## InGaSb$_2$ [#156], external pressure of 0.5 GPa
PBE results
remark: without LO-TO splitting
highest-frequency Γ mode without LO–TO splitting: 198 cm^-1

## YCrO$_3$ [#167], under biaxial strain of -1% in the (0001) plane
LDA results
magnetic moment per atom: 0.0 Bohr magnetons per atom

## Sn$_4$S$_3$Se$_3$Te$_2$ [#156]
optB88-vdW results
D(E) averaged from about 0.4 eV below to about 0.4 eV above E$_F$: 0.459 states/eV per atom

## ZrTiNb$_2$N$_4$ [#160]
PET-OMat-S (machine-learned potential) results
Hill shear modulus: 113.8 GPa
VRH-averaged elastic modulus E: 297.9 GPa
c$_{11}$: 390.8 GPa
c$_{12}$: 157.0 GPa
c$_{13}$: 218.7 GPa
c$_{33}$: 373.3 GPa

## CdZnTe$_2$ [#115]
PBE+D3 results
E$_f$: -0.4 eV/atom

## Ga$_5$BN$_4$Sb$_2$ [#156]
optB88-vdW results
volume: 16 Å3/atom

## zircon-type YAsO$_4$ [#141], +1.6% axial strain in the [100] direction
PBE results
remark: without LO-TO splitting
highest-frequency Γ mode without LO–TO splitting: 830 cm^-1
experiment: unstrained YAsO4 (I41/amd): highest zone-centre phonon = 896 cm⁻¹ (Raman)

## MnS [#194], external pressure of 2.5 GPa
PBEsol results
volume change: -5.960 %

## ZrSSe [#156], -2.4% axial strain in the [11$\bar{2}$0] direction
HSE06 results
calculated energy gap: 0.8 eV
experiment: unstrained ZrSSe (alloy, P-3m1): band gap = 1.32 eV (optical absorption)

## WMoRh$_6$ [#187]
MACE-MPA-0 (machine-learned potential) results
remark: without LO-TO splitting
highest-frequency Γ mode without LO–TO splitting: 227 cm^-1

## Si$_5$Ge$_3$Sn$_2$ [#160]
r2SCAN results
remark: doubtful: it includes the strain energy of another functional's geometry
E$_f$: 0.1 eV/atom

## ZrCo$_6$Ge$_3$Si$_3$ [#187], external pressure of 1.5 GPa
r2SCAN results
volume change: -0.739 %